Simulation summary

| compound | space group | case | experiment | theory | atomic volume [Å^3/atom] |
|---|---|---|---|---|---|
| InAlPSb | No. 156 | (10-10)-plane biaxial strain: -1% | - | DFT (PBE) | 27.6 |
| TaAs (tantalum monoarsenide) | No. 109 | - | - | PET-MAD-S 1.6+D3(BJ) (machine-learned potential) | 17.0 |
| MnFeNi6 | No. 123 | uniaxially strained by +0.8% along [001] | - | DFT (PBE) | 11.3 |
| 3C-carborundum | No. 216 | - | volume = 10.35 Å³/atom (diffraction) | r2SCAN meta-GGA | 10.3 |
| CaTiMoO6 | P312 | -2% uniaxial strain along [0001] | - | PET-MAD-S 1.6 (machine-learned potential) | 12.4 |
| AlB2N2P | Cm | -1.5% uniaxial strain along [001] | - | PET-MAD-S 1.6+D3(BJ) (machine-learned potential) | 12.9 |
| SmPd2Ga2 | I4/mmm | -1.6% uniaxial strain along [100] | unstrained SmPd2Ga2 (I4/mmm): volume = 18.52 Å³/atom (298 K, diffraction) | MACE-MPA-0 (machine-learned potential) | 19.2 |
| Zr2Ti2NbN5 | No. 12 | (001)-plane biaxial strain: -3% | - | DFT (PBEsol) | 10.2 |
| NbP (niobium monophosphide) | No. 187 | - | - | DFT (PBEsol) | 15.6 |
| WGe2 | I4/mmm | at 3 GPa | - | r2SCAN meta-GGA | 14.8 |
| CdGePAs | R3m | - | - | r2SCAN meta-GGA | 24.5 |
| Al2NP | No. 160 | - | - | PET-OMat-S (machine-learned potential) | 15.2 |
| W2SSe3 | No. 156 | uniaxially strained by -0.5% along [1-100] | - | vdW-DF-C09 | 19.4 |
| 1T-tantalum disulphide | - | 2 GPa | TaS2 (Fmm2) at ambient pressure: volume = 35.06 Å³/atom (diffraction) | DFT-LDA | 17.2 |
| Ca2TeSe | No. 99 | 33% unlike-species pairs, P4mm ordering | - | PBE+D3(BJ) | 28.4 |
| WSSe | No. 187 | (0001)-plane biaxial strain: +2.4% | - | PET-MAD-S 1.6+D3(BJ) (machine-learned potential) | 20.0 |
| MoW2 | I4/mmm | - | - | PET-OMat-S (machine-learned potential) | 16.0 |
| Mg2PtO4 | Imma | -2.25% uniaxial strain along [001] | - | DFT-LDA | 10.7 |
| YTaO4 | P-4m2 | - | YTaO4 (P2/c): volume = 12.25 Å³/atom (diffraction) | DFT (PBEsol) | 11.2 |
| Ga5As4Sb | R3m | +1.2% uniaxial strain along [0001] | - | PET-OMat-S (machine-learned potential) | 25.2 |
| LiFeS2 | P-3m1 | - | - | SevenNet-l3i5 (machine-learned potential) | 14.3 |
| Ca3SnI8 | No. 156 | - | - | rev-vdW-DF2 | 40.3 |
| InGaScAlO6 | No. 8 | - | - | PET-OMat-S (machine-learned potential) | 11.8 |
| BaSrPt10 | No. 191 | (0001)-plane biaxial strain: +2% | - | DFT (PBE) | 19.9 |